We ran PBE on Mg7V (Fm-3m) (remark: not the ground state) and found that its bulk modulus K is 40 GPa.

When SnGeSe2 (P4/mmm) is calculated with PBEsol, the bulk modulus K is 61 GPa.

When PbCd4Se5 (C2/m) is calculated with SevenNet-l3i5 (machine-learned potential), the bulk modulus K is 61 GPa.

We ran SevenNet-l3i5 (machine-learned potential) on BaSr2O3 (P-3m1) and found that its bulk modulus K is 78 GPa.

Experiment gives Zr (P63/mmc) a bulk modulus of 89.24 GPa (298 K). When face-centered cubic Zr is calculated with ADP (force field), the bulk modulus K is 125 GPa.

As measured, InN (P63mc) has a bulk modulus of 125 GPa (wurtzite, X-ray diffraction). When InN is calculated with PBE, the bulk modulus K is 122 GPa.

We ran PET-OMat-S (machine-learned potential) on LaFeO2S (P4/mmm) and found that its bulk modulus K is 121 GPa.

We ran MACE-MPA-0 (machine-learned potential) on Fe2GaAl (P4/mmm) and found that its bulk modulus K is 126 GPa.

Experimentally, MgAl2O4 (spinel, Fd-3m) has a bulk modulus of 203.1 GPa. We ran SevenNet-0 (machine-learned potential) on MgAl2O4 (Imma) and found that its bulk modulus K is 189 GPa.

We ran SevenNet-l3i5 (machine-learned potential) on LaTaO4 (Cmmm) and found that its bulk modulus K is 151 GPa.

When Sc2YGaN4 (Pmmm) is calculated with PET-OMat-S (machine-learned potential), the bulk modulus K is 178 GPa.

When HfNb3N4 (R-3m) is calculated with PET-MAD-S 1.6 (machine-learned potential), the bulk modulus K is 246 GPa.

We ran SevenNet-0 (machine-learned potential) on cubic NiAs2 and found that its bulk modulus K is 113 GPa.

When Pt6ZnSn (P4/mmm) is calculated with PET-OMat-S (machine-learned potential), the bulk modulus K is 199 GPa.

When Ga2SeS (P-3m1) is calculated with PBE+D3(BJ), the bulk modulus K is 33 GPa.

We ran PBE on TiSiC2 (P3m1) and found that its bulk modulus K is 175 GPa.

We ran PBEsol on LiInS2 (P3m1) and found that its bulk modulus K is 37 GPa.

When TiCu (R-3m) is calculated with EAM (force field) (remark: doubtful: it relaxed to a cell whose proportions differ from the given one's by over 8%), the bulk modulus K is 90 GPa.

When MoSSe (P-3m1) is calculated with r²SCAN+rVV10, the bulk modulus K is 51 GPa.

We ran MACE-MPA-0 (machine-learned potential) on Co3PO4F3 (R3) (remark: doubtful: it relaxed to a cell whose proportions differ from the given one's by over 8%) and found that its bulk modulus K is 23 GPa.

When RbScFeN2 (P-4m2) is calculated with MACE-MPA-0 (machine-learned potential) (remark: not the ground state), the bulk modulus K is 39 GPa.

Measurements on HfO2 (P21/c) find a bulk modulus of 195 GPa (X-ray diffraction under pressure). When monoclinic HfO2 is calculated with MACE-MPA-0+D3(BJ) (machine-learned potential), the bulk modulus K is 194 GPa.

When Hg2SSe (Cm) is calculated with PET-MAD-S 1.6 (machine-learned potential), the bulk modulus K is 50 GPa.

When MoZn3 (Pm-3m) (on the lattice of TiZn3) is calculated with r²SCAN, the bulk modulus K is 126 GPa.

In experiments on BaTiO3 (Pm-3m), the bulk modulus is 200 GPa (cubic perovskite). When cubic BaTiO3 is calculated with MACE-MPA-0 (machine-learned potential), the bulk modulus K is 172 GPa.

Measurements on TiC (Fm-3m) find a bulk modulus of 242 GPa (rock-salt). We ran PET-OMAD-S (machine-learned potential) on rock-salt TiC (Fm-3m) and found that its bulk modulus K is 277 GPa.

When NbTiN2 (P4/mmm) is calculated with PBEsol, the bulk modulus K is 318 GPa.

We ran MACE-MPA-0 (machine-learned potential) on Sr4RhSbO8 (C2/m) and found that its bulk modulus K is 105 GPa.

When YGaAl2N4 (P-42m) (on the lattice of ScGaAl2N4) is calculated with PBEsol, the bulk modulus K is 213 GPa.

We ran MACE-MPA-0 (machine-learned potential) on Ni4SeTe3 (P-3m1) (P-3m1 order with 50% unlike pairs) and found that its bulk modulus K is 99 GPa.

In experiments on Rh (Fm-3m), the bulk modulus is 266.5 GPa (300 K). When Rh (Fm-3m) is calculated with PBEsol (remark: doubtful), the bulk modulus K is 296 GPa.

We ran SevenNet-l3i5 (machine-learned potential) on Co3NiTi2 (Amm2) (remark: doubtful: it relaxed to a cell whose proportions differ from the given one's by over 8%) and found that its bulk modulus K is 192 GPa.